When a neutral Al monovacancy (V_{Al}) in ScAlN₂ (R3m) (28-atom simulation cell) is calculated with PBE, the total spin moment per cell is 3 μB and the largest local spin magnetic moment μ_spin is 0.480 μB. We ran LDA on rock salt holmium(III) nitride and found that its total magnetic moment per atom is 2.00 μB per atom. In experiments on it, the saturation moment per atom is 4.6 μB (0 K). We ran HSE06 on the (112̄0) face of SiGe (P3̄m1) (film thickness: 4.0 Å, termination: H) and found that its conduction band minimum below the vacuum level is 2.53 eV. When Zr substituting for Ta in TaNbN2 (Imm2) (1 in 9) is calculated with PBE (remark: doubtful), the total spin moment per cell is 0.355 μB and the largest local spin magnetic moment μ_spin is 0.018 μB. When the (010) surface of monoclinic NaOH (P21/m) (10.1 Å film) is calculated with PBE, the conduction band minimum below the vacuum level is 1.36 eV. We ran r²SCAN on the (112̄0) face of AlB2-type yttrium diboride (P6/mmm) (film 8.2 angstroms in thickness) and found that its surface energy σ is 2.10 J m-2. When orthorhombic molybdenum hemicarbide is calculated with LDA, the DOS within ~0.4 eV of E_F is 0.548 states/eV per atom. When the (112̄0) face of HgZnTe₂ (R3m) (film 8.8 angstroms in thickness) is calculated with PBE, the conduction band minimum below the vacuum level is 3.72 eV. We ran PBE0@PBE on a neutral Te-on-Se antisite (site 3 of 4) in Pb4SnSe4Te (Cm) (30-atom cell) and found that its theoretical max. energy gap near E_F is 0.955 eV and its theoretical occupied-unoccupied gap is 0.955 eV. In the lab, undoped Pb4SnSe4Te (alloy, Fm-3m) shows a band gap of 0.14 eV (300 K, handbook value). When Ga2AlAs3 (Pm) is calculated with PET-OMat-S (machine-learned potential), the K_0 is 62 GPa. When neutral antisite Pb on the Sn sublattice (Pb_{Sn}) in lead metastannate (Cmcm) (30-atom supercell, referenced to the pure elements) is calculated with r²SCAN+rVV10 (remark: doubtful: it includes the strain energy of another functional's geometry), the ΔE_f is 2.55 eV. When fcc elemental potassium is calculated with r²SCAN, the V/N is 76.3 Å3/atom. Measurements on K (Im-3m) find a volume of 72.23 Å³/atom (78 K, diffraction). We ran PBEsol on the (110) face of δ′-dititanium nitride (film 7.3 angstroms in thickness) and found that its mean nearest-neighbour distance is 1.987 Å, its slab thickness d between the centres of the outermost atoms is 5.717 Å and its minimum atomic pair distance r_min is 1.916 Å. When Cu₃AgCl₄ (P4̄3m) is calculated with PBE, the longitudinal wave speed c_L in a polycrystal is 3.552 km/s, the transverse elastic wave velocity in the polycrystal is 1.351 km/s and the Debye temperature from elastic constants is 163.6 K. We ran PBEsol on a C dopant on a N site (C_{N}) (next to 4 Hf and 2 Ti) in HfTiN₂ (P4/mmm) (doped at 1 in 16, biaxially strained by +2% in the (001) plane) and found that its ΔE_sub is 1.66 eV. We ran PBE+D3(BJ) on HfSn2S2Se4 (Cm) and found that its m_e* is 1.14 m_e. When the (110) face of half-Heusler MgPtSb (F4̄3m) (film 9.0 angstroms in thickness) is calculated with PBEsol, the DOS within ~0.2 eV of E_F is 0.514 states/eV per atom. We ran LDA on ZrSn₃S₈ (P2/m) and found that its V/N is 21.6 Å3/atom. When P substituting for O in ZrO2 (P42/nmc) (1 in 16) is calculated with PBEsol (remark: doubtful), the total spin moment per cell is 1 μB and the largest local spin magnetic moment μ_spin is 0.270 μB. We ran PBE on a two-dimensional (2D) nanosheet of Ge₈Te₅Se₃ and found that its ionisation energy is 4.32 eV. When NbSiAs (P4/nmm) is calculated with PW91, the DOS within ~0.4 eV of E_F is 0.233 states/eV per atom. When In₂AlN₂As (Cm) is calculated with SevenNet-0+D3(BJ) (machine-learned potential), the transverse elastic wave velocity in the polycrystal is 2.033 km/s and the Debye temperature from elastic constants is 262.6 K. When a neutral Ga interstitial in YIn2GaO6 (R3) (40-atom cell, from the pure elements) is calculated with LDA (remark: doubtful: it includes the strain energy of another functional's geometry), the ΔE_f is 2.58 eV. We ran PBE+D3(BJ) on WSSe (P-3m1) and found that its theoretical bandgap energy is 0.73 eV. As measured, WSSe (P3m1) has an optical gap of 1.9 eV (film, 1 layer, 0 K, photoluminescence). When a neutral C monovacancy (V_{C}) (next to 1 Nb and 5 Ta) in TiTa₃Nb₂C₃ (Cm) (27-atom simulation cell) is calculated with LDA, the DOS within ~0.4 eV of E_F is 0.562 states/eV per atom. When GeC₇ (P4̄3m) is calculated with SevenNet-0 (machine-learned potential), the G_VRH is 209.1 GPa, the E_VRH is 489.9 GPa, the ΔH_mix from the Fd3̄m end members Ge and C is 645.0 meV atom⁻¹, the Voigt-Reuss-Hill Poisson ratio ν_VRH is 0.171, the empirically predicted hardness H_V is 31.57 GPa and the longitudinal wave speed c_L in a polycrystal is 10.46 km/s. When Sb substituting for Ge (next to 2 Ge and 2 Si) in Ge5Si (Cm) (under +1% of biaxial strain in the (001) plane, 1 in 25) is calculated with PBE, the theoretical occupied-unoccupied gap is 0.000 eV. When neutral antisite K on the Mg sublattice (K_{Mg}) in K₆MgO₄ (P6₃mc) (44-atom supercell, referenced to the pure elements) is calculated with PBEsol, the ΔE_f is 4.70 eV. We ran MACE-MPA-0 (machine-learned potential) on a Cl dopant on an O site (Cl_{O}) in Ba₂ZrSnO₆ (Fm3̄m) (site fraction 1/24) and found that its ΔE_sub is 3.08 eV. When a two-dimensional (2D) nanosheet of ZrSn₂S₆ is calculated with LDA, the conduction band minimum below the vacuum level is 5.95 eV. When the (010) face of YTlBr₄ (Cmmm) (film 10.5 angstroms in thickness) is calculated with HSE06@PBE, the ionisation energy is 7.26 eV. We ran PBE on a neutral Ga monovacancy (V_{Ga}) (site 2 of 2) in Ga₂AlN₃ (P6₃mc) (48-atom simulation cell) and found that its largest local spin magnetic moment μ_spin is 0.505 μB.